Simulation summary

Within PET-MAD-S 1.6 (machine-learned potential), B2 caesium bromide is found to have a volume of 40.4 Å³/atom.
Within SevenNet-0 (machine-learned potential), RbAuC₂N₂ (R3̄) is found to have a modulus of rigidity (Hill average) of 2.99 GPa, a modulus of elasticity (Hill average) of 7.99 GPa, an elastic constant C11 of 10.37 GPa, an elastic constant C12 of 3.76 GPa, an elastic constant C13 of 8.41 GPa and an elastic constant C33 of 24.52 GPa.
BaSrHf₂O₆ (P4/mmm) (-1% uniaxial strain parallel to [110]) was studied in PET-OMAD-S+D3(BJ) (machine-learned potential), where its volume equals 13.7 Å³/atom.
Fe2O3 (R-3c) (-1% uniaxial strain along [0001]) was studied in PBE, where its total magnetic moment per atom equals 0.40 μB/atom. Experimentally, unstrained Fe2O3 (α (hematite), R-3c) has a saturation moment per atom of 0.002 μB (in a saturating field, along perpendicular to [111], weak ferromagnetic moment of canted antiferromagnet).
Within MACE-MPA-0 (machine-learned potential), Y₃TaO₇ (Cmme) is found to have a volume of 13.3 Å³/atom. In the lab, Y3TaO7 (C2221) shows a volume of 13.17 Å³/atom (diffraction).
Within non-SCC DFTB (tight binding), α-quartz silicon(IV) oxide (P3₂21) (under an applied pressure of 3 GPa) is found to have a volume of 11.3 Å³/atom. Experiment gives SiO2 (P3221) at ambient pressure a volume of 12.54 Å³/atom (diffraction).
Within LAK, ScInGa₂O₆ (P3̄m1) is found to have a calculated smallest direct gap of 3.226 eV.
Within WC, Sr₂SnTiO₆ (P4/mmm) is found to have a calculated Eg of 1.89 eV.
Ti₄W₂CN (P3̄m1) was studied in SevenNet-0 (machine-learned potential), where its bulk modulus B equals 220 GPa.
Within PBEsol, HfSiS₄ (I4̄m2) (under an applied pressure of 5 GPa) is found to have a volume of 20.8 Å³/atom.
WMoO₆ (P4/n) was studied in PBEsol (remark: doubtful), where its hole effective mass (harmonic mean over directions) equals 1.802 m_e.
body-centered cubic columbium was studied in revPBE, where its N(E) within ~0.2 eV of EF equals 1.571 states/eV per atom and its mean magnitude of the group velocity on the Fermi surface equals 5.437 10⁵ m/s.
Within PBE+D3(BJ), HfTiS₄ (P2/m) (cell parameters taken from HfZrS₄) is found to have a mean nearest-neighbor separation of 2.480 angstrom and an average of the 6 shortest interatomic distances from the Ti site of 2.469 angstrom.
Li2HfMoO6 (C2) (-0.8% biaxial strain in the (010) plane) was studied in PBE0@PBE, where its calculated smallest direct gap equals 5.237 eV.
wurtzite ZnSe (P63mc) (-1.5% biaxial strain in the (0001) plane) was studied in Stillinger-Weber (force field), where its strain-induced change in total energy equals 3.525 meV per atom and its mean in-plane stress (negative in compression) equals -1.685 GPa.
Within GW (G₀W₀@PBE), ScInN₂ (P4/mmm) (+2.4% uniaxial strain parallel to [110]) is found to have a calculated Eg of 0.69 eV.
Within r2SCAN, NbRu (P4/mmm) is found to have a N(E) within ~0.2 eV of EF of 1.111 states/eV per atom, a mean magnitude of the group velocity on the Fermi surface of 4.809 10⁵ m/s and a relative energy E_rel vs. the CsCl-type polymorph of -26.52 meV per atom.
InGaPAs (Pm) ((100) biaxial strain, ε = +3%) was studied in PBEsol, where its volume equals 25.0 Å³/atom.
Within PBE, TiMoCoAl₅ (P4/mmm) (+1.5% strain along [100], no Poisson relaxation) is found to have a N(E) within ~0.2 eV of EF of 0.744 states/eV per atom, a strain-induced change in total energy of 1.771 meV per atom and a uniaxial tensile stress (negative in compression) of 2.783 GPa.
Zn₃S₂Se (P3m1) ((0001) biaxial strain, ε = -1.5%) was studied in Stillinger-Weber (force field), where its strain-induced change in total energy equals 3.993 meV per atom and its mean in-plane stress (negative in compression) equals -2.112 GPa.
TaNbS₅ (Imma) was studied in PBE, where its formation energy equals -0.63 eV per atom.
A sheet of BiSbTe₃ was studied in PBEsol, where its electron affinity equals 4.41 eV.
Within PBE, WNbS₄ (P6̄m2) is found to have a N(E) within ~0.2 eV of EF of 0.421 states/eV per atom.
Al₃P₂As (Imm2) was studied in PET-OMat-S+D3(BJ) (machine-learned potential), where its lowest Γ-point phonon frequency excluding acoustic modes (imaginary reported as negative) equals 103.0 cm⁻¹.